DFT results

* FeCo5Ni2 (100) [I4/mmm, tetragonal], 5.2 Å film: DFT-HSE06 largest atomic spin magnetic moment 3.367 μB
* GdSiO [C2/m, monoclinic]: DFT-PBEsol largest atomic spin magnetic moment 6.800 μB
* ScVO3 [Pnma]: DFT-HSE06 largest atomic spin magnetic moment 1.615 μB
* Cr2TaNbF12 [I4/mmm, tetragonal]: vdW-DF2 largest atomic spin magnetic moment 3.094 μB
* scheelite-type UGeO4 (001), 5.5 Å film: MS-B86bl largest atomic spin magnetic moment 1.982 μB
* double perovskite Sm2MnNiO6: DFT-r2SCAN largest atomic spin magnetic moment 4.881 μB
* BaV2CoO8 [P-3]: r2SCAN+rVV10 largest atomic spin magnetic moment 3.276 μB
* Ca5VO6 [C2/m]: DFT-r2SCAN (remark: not the ground state) largest atomic spin magnetic moment 2.409 μB
* CsVMo2O8 [P-3m1]: DFT-r2SCAN largest atomic spin magnetic moment 1.495 μB
* Rb2ReFCl5 [I4mm, tetragonal], neutral vacant fluorine site, 36-atom cell: r2SCAN+rVV10 (remark: doubtful: the result may have an error that comes from the set-up or the analysis) largest atomic spin magnetic moment 2.584 μB
* TbC3O6H3 [R3m]: HSE12s largest atomic spin magnetic moment 5.960 μB; vs lab value: ordered moment = 8.86 μB (for Tb, 1.5 K, neutron powder diffraction in a 3 T field)
* GdF3 [Pnma], (100) surface, 9.8 Å film: DFT-PBEsol largest atomic spin magnetic moment 6.885 μB
* EuMoO4 [I41/a]: DFT-HSE06 largest atomic spin magnetic moment 6.760 μB
* Mn2CoGe [F-43m, cubic], substitutional hafnium on the cobalt site, 1 in 8: r2SCAN+rVV10 largest atomic spin magnetic moment 3.729 μB
* Mg2CuAs2O8 [P-1]: mTASK largest atomic spin magnetic moment 0.698 μB
* Cu2CrGaO4 [C2/m]: SOGGA largest atomic spin magnetic moment 2.727 μB